Computed values

monoclinic InZnCsTe₃ (C2/c), temperature: 300 by Boltzmann equation in PET-MAD, on a structure that the potential relaxed and DFT didn't -> relative coherence contribution to the lattice thermal conductivity at 300 K (BTE, machine-learned potential) 32.22 %, relative weight of the four-phonon channel in the scattering of phonons that carry heat, from MLIP-based Boltzmann transport at 300 K 15.1 %, phonon mean free path at which the normalized cumulative κL reaches 0.5 (BTE with an MLFF, T = 300 K) 14.9 nm, κL along a at 300 K (MLIP, BTE) 0.53 W/m-K, lattice thermal conductivity along the b axis at 300 K from the Boltzmann transport equation with a machine-learning potential 0.53 W/m-K, κL along c at 300 K (MLIP-BTE) 0.26 W/m-K
orthorhombic InRbCs₂As₂ (Ibam), temperature: 300 by Boltzmann equation in PET-MAD, on a structure that the potential relaxed and DFT didn't -> relative coherence contribution to the lattice thermal conductivity at 300 K (BTE, machine-learned potential) 11.33 %, relative weight of the four-phonon channel in the scattering of phonons that carry heat, from MLIP-based Boltzmann transport at 300 K 17.2 %, phonon mean free path at which the normalized cumulative κL reaches 0.5 (BTE with an MLFF, T = 300 K) 15.6 nm, κL along a at 300 K (MLIP, BTE) 0.66 W/m-K, lattice thermal conductivity along the b axis at 300 K from the Boltzmann transport equation with a machine-learning potential 0.44 W/m-K, κL along c at 300 K (MLIP-BTE) 0.87 W/m-K
orthorhombic calcium gallate (CaGa₂O₄) (Pnma), temperature: 300 by Boltzmann equation in PET-MAD, on a structure that the potential relaxed and DFT didn't -> relative coherence contribution to the lattice thermal conductivity at 300 K (BTE, machine-learned potential) 10.00 %, relative weight of the four-phonon channel in the scattering of phonons that carry heat, from MLIP-based Boltzmann transport at 300 K 3.0 %, phonon mean free path at which the normalized cumulative κL reaches 0.5 (BTE with an MLFF, T = 300 K) 19.5 nm, κL along a at 300 K (MLIP, BTE) 6.57 W/m-K, lattice thermal conductivity along the b axis at 300 K from the Boltzmann transport equation with a machine-learning potential 10.83 W/m-K, κL along c at 300 K (MLIP-BTE) 5.24 W/m-K
GaAl3Sb4 (P-43m), temperature: 300 by Boltzmann equation in PET-MAD, on a structure that the potential relaxed and DFT didn't -> relative coherence contribution to the lattice thermal conductivity at 300 K (BTE, machine-learned potential) 1.00 %, relative weight of the four-phonon channel in the scattering of phonons that carry heat, from MLIP-based Boltzmann transport at 300 K 20.0 %, phonon mean free path at which the normalized cumulative κL reaches 0.5 (BTE with an MLFF, T = 300 K) 874.8 nm, κL along a at 300 K (MLIP, BTE) 32.24 W/m-K, lattice thermal conductivity along the b axis at 300 K from the Boltzmann transport equation with a machine-learning potential 32.24 W/m-K, κL along c at 300 K (MLIP-BTE) 32.24 W/m-K
monoclinic NiCdAg₂O₄ (P2/c), temperature: 300 by Boltzmann equation in PET-MAD, on a structure that the potential relaxed and DFT didn't -> relative coherence contribution to the lattice thermal conductivity at 300 K (BTE, machine-learned potential) 3.65 %, relative weight of the four-phonon channel in the scattering of phonons that carry heat, from MLIP-based Boltzmann transport at 300 K 9.2 %, phonon mean free path at which the normalized cumulative κL reaches 0.5 (BTE with an MLFF, T = 300 K) 41.9 nm, κL along a at 300 K (MLIP, BTE) 10.53 W/m-K, lattice thermal conductivity along the b axis at 300 K from the Boltzmann transport equation with a machine-learning potential 3.51 W/m-K, κL along c at 300 K (MLIP-BTE) 4.53 W/m-K
MgGa2O4 (Fd-3m), temperature: 300 by Boltzmann equation in PET-MAD, on a structure that the potential relaxed and DFT didn't -> relative coherence contribution to the lattice thermal conductivity at 300 K (BTE, machine-learned potential) 4.47 %, relative weight of the four-phonon channel in the scattering of phonons that carry heat, from MLIP-based Boltzmann transport at 300 K 3.0 %, phonon mean free path at which the normalized cumulative κL reaches 0.5 (BTE with an MLFF, T = 300 K) 104.1 nm, κL along a at 300 K (MLIP, BTE) 20.77 W/m-K, lattice thermal conductivity along the b axis at 300 K from the Boltzmann transport equation with a machine-learning potential 20.77 W/m-K, κL along c at 300 K (MLIP-BTE) 20.77 W/m-K; vs lab value: thermal conductivity 16.26 W/(m K) (spinel, single crystal, 298 K)
tetragonal zinc(II) oxide (ZnO) (P4₂/mnm), temperature: 300 by Boltzmann equation in PET-MAD, on a structure that the potential relaxed and DFT didn't -> relative coherence contribution to the lattice thermal conductivity at 300 K (BTE, machine-learned potential) 0.68 %, relative weight of the four-phonon channel in the scattering of phonons that carry heat, from MLIP-based Boltzmann transport at 300 K 10.9 %, phonon mean free path at which the normalized cumulative κL reaches 0.5 (BTE with an MLFF, T = 300 K) 107.2 nm, κL along a at 300 K (MLIP, BTE) 26.25 W/m-K, lattice thermal conductivity along the b axis at 300 K from the Boltzmann transport equation with a machine-learning potential 26.25 W/m-K, κL along c at 300 K (MLIP-BTE) 33.49 W/m-K; vs lab value: ZnO (P63mc): thermal conductivity 42 W/(m K) (in the basal plane, 295 K, time-domain thermoreflectance), thermal conductivity 54 W/(m K) (single crystal, along c, 300 K)
ScHfPtCuSn2 (R3m), temperature: 300 by Boltzmann equation in PET-MAD, on a structure that the potential relaxed and DFT didn't -> relative coherence contribution to the lattice thermal conductivity at 300 K (BTE, machine-learned potential) 1.47 %, relative weight of the four-phonon channel in the scattering of phonons that carry heat, from MLIP-based Boltzmann transport at 300 K 3.9 %, phonon mean free path at which the normalized cumulative κL reaches 0.5 (BTE with an MLFF, T = 300 K) 52.3 nm, κL along a at 300 K (MLIP, BTE) 7.50 W/m-K, lattice thermal conductivity along the b axis at 300 K from the Boltzmann transport equation with a machine-learning potential 7.50 W/m-K, κL along c at 300 K (MLIP-BTE) 4.18 W/m-K
TlNi3ScHf3Te8 (P3m1), temperature: 300 by Boltzmann equation in PET-MAD, on a structure that the potential relaxed and DFT didn't -> relative coherence contribution to the lattice thermal conductivity at 300 K (BTE, machine-learned potential) 9.68 %, relative weight of the four-phonon channel in the scattering of phonons that carry heat, from MLIP-based Boltzmann transport at 300 K 8.3 %, phonon mean free path at which the normalized cumulative κL reaches 0.5 (BTE with an MLFF, T = 300 K) 22.3 nm, κL along a at 300 K (MLIP, BTE) 1.17 W/m-K, lattice thermal conductivity along the b axis at 300 K from the Boltzmann transport equation with a machine-learning potential 1.17 W/m-K, κL along c at 300 K (MLIP-BTE) 0.12 W/m-K
orthorhombic ZnLaCsTe₃ (Cmcm), temperature: 300 by Boltzmann equation in PET-MAD, on a structure that the potential relaxed and DFT didn't -> relative coherence contribution to the lattice thermal conductivity at 300 K (BTE, machine-learned potential) 11.28 %, relative weight of the four-phonon channel in the scattering of phonons that carry heat, from MLIP-based Boltzmann transport at 300 K 13.6 %, phonon mean free path at which the normalized cumulative κL reaches 0.5 (BTE with an MLFF, T = 300 K) 7.8 nm, κL along a at 300 K (MLIP, BTE) 1.13 W/m-K, lattice thermal conductivity along the b axis at 300 K from the Boltzmann transport equation with a machine-learning potential 0.22 W/m-K, κL along c at 300 K (MLIP-BTE) 0.65 W/m-K
triclinic ThLa₂BaB₄O₁₂ (P-1), temperature: 300 by Boltzmann equation in PET-MAD, on a structure that the potential relaxed and DFT didn't -> relative coherence contribution to the lattice thermal conductivity at 300 K (BTE, machine-learned potential) 40.55 %, relative weight of the four-phonon channel in the scattering of phonons that carry heat, from MLIP-based Boltzmann transport at 300 K 17.5 %, phonon mean free path at which the normalized cumulative κL reaches 0.5 (BTE with an MLFF, T = 300 K) 5.7 nm, κL along a at 300 K (MLIP, BTE) 1.31 W/m-K, lattice thermal conductivity along the b axis at 300 K from the Boltzmann transport equation with a machine-learning potential 1.10 W/m-K, κL along c at 300 K (MLIP-BTE) 1.10 W/m-K
tetragonal Al₂BeS₄ (I-42m), temperature: 300, grain: 20 by Boltzmann equation in PET-MAD, on a structure that the potential relaxed and DFT didn't -> relative coherence contribution to the lattice thermal conductivity at 300 K (BTE, machine-learned potential) 0.37 %, relative weight of the four-phonon channel in the scattering of phonons that carry heat, from MLIP-based Boltzmann transport at 300 K 4.3 %, phonon mean free path at which the normalized cumulative κL reaches 0.5 (BTE with an MLFF, T = 300 K) 138.5 nm, κL along a at 300 K (MLIP, BTE) 28.10 W/m-K, lattice thermal conductivity along the b axis at 300 K from the Boltzmann transport equation with a machine-learning potential 28.10 W/m-K, κL along c at 300 K (MLIP-BTE) 28.87 W/m-K